First-principles data

Crystal, Space group, Case, Theory, Result, experimental value
triclinic NiSe6Br2, #2, lattice fixed to that of PdSe6Br2, r2SCAN+rVV10, mean nearest-neighbour (NN) spacing 2.318 Å; average nearest-neighbor distance at the 4-coordinate Ni site 2.314 Å, -
Sn3As2Se6, P-3, -, PET-OMat-S (machine-learned potential), C44 19.40 GPa; highest Γ-point phonon frequency of the simulation cell 239.8 1/cm; Poisson's ratio (Voigt–Reuss–Hill average) 0.331; polycrystalline longitudinal sound velocity 3.039 km s⁻¹; vt (polycrystal) 1.529 km s⁻¹; Debye temperature from elastic constants 166.1 K, -
tetragonal Sc2Te, #139, (001) in-plane biaxial strain of +1.5%, r²SCAN, lattice parameter along the a axis 4.172 Å; length of lattice vector c 15.90 Å; ρ 5.221 g/cm³; mean nearest-neighbour (NN) spacing 2.936 Å; minimum first-shell distance around Sc 2.928 Å; distance from scandium to the furthest atom in its first coordination sphere 3.030 Å, -
tetragonal MgGeN2, #122, "under biaxial strain of -3.6% in the (110) plane, other dimensions fixed", M06-SX, calculated lowest direct band-gap energy E_dir 4.813 eV, "MgGeN2 (Pna21): band gap 4.28 eV (film, optical transmittance)"
CO2, R-3m, -, LDA, lowest zone-centre optic mode frequency (negative when imaginary) 179.3 1/cm, -
TiRuIrPt, Pmmm, -, PBEsol+DMFT, calculated band gap Eg 0.00 eV, -
orthorhombic Ba2TaVN6, #38, -, PBEsol+DMFT, max. long-lived d moment (PM state) 0.027 μB; largest instantaneous d-electron local moment 1.623 μB, -
trigonal TiSi4TaC6, #156, (10-10) in-plane biaxial strain of +1.2%, r²SCAN, elastic strain energy 4.683 meV/atom; mean biaxial stress (tension positive) 5.387 GPa, -
half-Heusler YNiBi, -, -, PET-OMAD-S (machine-learned potential), polycrystalline longitudinal sound velocity 4.179 km s⁻¹; vt (polycrystal) 2.424 km s⁻¹; Debye temperature from elastic constants 286.9 K, -
tetragonal ZrGaTl2, #139, -, PBEsol, Debye temperature from elastic constants 242.4 K, -
Hf2RuN3, Immm, -, r²SCAN, mean density of states in a window of roughly ±0.2 eV centred on EF 0.225 states/eV per atom, -
monoclinic Mo2W2Se7S, #8, -1% [001] uniaxial strain, r2SCAN+D3(BJ), lattice parameter along the a axis 26.60 Å; b-axis length 3.290 Å; length of lattice vector c 5.627 Å; ρ 7.897 g/cm³; mean nearest-neighbour (NN) spacing 2.489 Å; minimum first-shell distance around W 2.516 Å, -
monoclinic K2SnHfSe4, #10, -, r2SCAN+SOC, ΔHf -1.27 eV/atom, -
Sr2Cu2CoO2S2, I4/mmm, -, vdW-DF, mean density of states in a window of roughly ±0.2 eV centred on EF 0.432 states/eV per atom; spin polarisation in the vicinity of the Fermi level -82.81 %; maximum site-projected spin moment 1.930 μB, "ordered moment 3.81 μB (for Co, powder neutron diffraction)"
rhombohedral ScZnAlO4, #160, -, LDA, calculated lowest direct band-gap energy E_dir 3.545 eV, -
trigonal AgRb2GaF6, #164, -, r²SCAN, ρ 4.087 g/cm³; mean nearest-neighbour (NN) spacing 2.155 Å; lattice parameter along the a axis 5.992 Å; length of lattice vector c 6.043 Å; average nearest-neighbor distance at the 9-coordinate Rb site 2.968 Å, -